Computed values

| compound | space group | case | theory | remark | result | experimental value |
|---|---|---|---|---|---|---|
| WC-type zirconium monosulfide | - | +1% biaxial strain in the (10-10) plane | r2SCAN | - | volume 18 Å3/atom | unstrained ZrS (P4/nmm): volume 19.88 Å³/atom (diffraction) |
| Ta4W4CuRu | Cmmm | - | MACE-MPA-0 (machine-learned potential) | - | transverse acoustic velocity vT in polycrystalline form 2.369 km/s; θD from the mean sound velocity 312.3 K | - |
| MoSnPb | Ima2, orthorhombic | - | PET-OMat-S (machine-learned potential) | - | transverse acoustic velocity vT in polycrystalline form 2.362 km/s; θD from the mean sound velocity 277.9 K | - |
| Sr₂MnO₂Cl₂ | I4/mmm, tetragonal | +1.6% uniaxial strain along [001] | r²SCAN+rVV10 | - | volume 19 Å3/atom | - |
| CsGaPH | P3m1 | - | PBEsol | - | harmonic mean of the directional hole effective masses 0.493 mₑ; GH 25.02 GPa; modulus of elasticity (Hill average) 61.67 GPa; second-order elastic constant C11 90.49 GPa; second-order elastic constant C12 23.60 GPa | - |
| CdIn₂SiAs₄ | I4̄2m, tetragonal | - | HSE06 | - | volume 26 Å3/atom | - |
| AgBiOSe | P4/nmm, tetragonal | - | SCAN | doubtful: it includes the strain energy of another functional's geometry | ΔEf -0.6 eV/atom | - |
| VRuAgZn | F4̄3m, cubic | - | EV93 | - | magnetization M 0.4 μB/atom | - |
| Sc₂RuAl | Fm3̄m, cubic | on the lattice of Sc2RuCo | SOGGA11 | - | N(E) within ~0.2 eV of EF 0.516 states/eV per atom; mean Fermi velocity ⟨vF⟩ 4.875 10⁵ m/s; orientationally averaged unscreened plasma frequency 4.526 eV; orientation-averaged ρλ product 12.03 10⁻¹⁶ Ω m² | - |
| Zr₃In₂Si | P4/mmm, tetragonal | on the lattice of Zr3In2Al | HSEsol | - | calculated energy band gap 0.0 eV | - |
| lithium indium ditelluride (LiInTe₂) | R3̄m, rhombohedral | on the lattice of LiLuTe2 | HSE06 | - | calculated energy band gap 0.3 eV | unstrained LiInTe2 (tetragonal, I-42d): band gap 1.5 eV (direct) |
| Rb₂KTcO₄ | I4̄, tetragonal | at 7.5 GPa | PBEsol | - | softest optical mode frequency at q = 0 (negative if unstable) 81.63 1/cm | - |